Computed values

HSE06 gives CeLiGe [P63/mmc] a net spin moment of 0.34 μ_B/atom.
HISS predicts that BeZnGe₂As₄ [I4̄, no. 82] has an electron band mass of 0.22 m0.
r²SCAN-L predicts that Yb2Ag3RuSi4 [C222] has a heat of formation of -0.38 eV per atom.
HISS predicts that SnSi₃ [C2/m, no. 12] has a calculated energy gap of 0.79 eV.
TM predicts that Sr₂TiAlO₆ [Fm3̄m, no. 225] has a D(E) averaged from about 0.2 eV below to about 0.2 eV above EF of 0.436 states/eV per atom.
LDA gives Pb2SeTe [P-6m2] a heat of formation of -0.29 eV per atom.
HISS predicts that zirconium(IV) selenide (ZrSe₂) [P2₁/m, no. 11] (on the lattice of ZrS2) has a calculated minimum direct band gap of 1.498 eV. As measured, unstrained ZrSe2 (P-3m1) has a smallest direct gap of 1.61 eV.
LDA gives In₂AlGaPAs₃ [Cm, no. 8] (remark: doubtful: it includes the strain energy of another functional's geometry) a mixing energy relative to In₂Al₂PAs₃ and In₂Ga₂PAs₃ in the Fmm2 structure of 1.339 meV per atom.
PET-OMat-S+D3(BJ) (machine-learned potential) gives ZrSiC₂ [P3m1, no. 156] (at 5 GPa) an average volume per atom of 12.9 Å³/atom.
r2SCAN gives Pd₂CuAl₃ [P4/mmm, no. 123] a D(E) averaged from about 0.2 eV below to about 0.2 eV above EF of 0.256 states/eV per atom, a Drude ħω_p (rms average over x, y and z) of 6.920 eV, an ab-plane unscreened plasma frequency of 7.439 eV, a c-axis Drude plasma frequency of 5.744 eV, an orientationally averaged ρλ figure of merit of 10.54 10⁻¹⁶ Ω m² and a basal-plane ρλ of 9.469 10⁻¹⁶ Ω m².
r2SCAN predicts that KGaPH [P3m1] (remark: doubtful: two programs disagree under PBEsol) has an orientationally averaged effective hole mass (harmonic average) of 0.329 m0.
r2SCAN gives CdHg2Zn2S5 [R3m] an average volume per atom of 23.2 Å³/atom.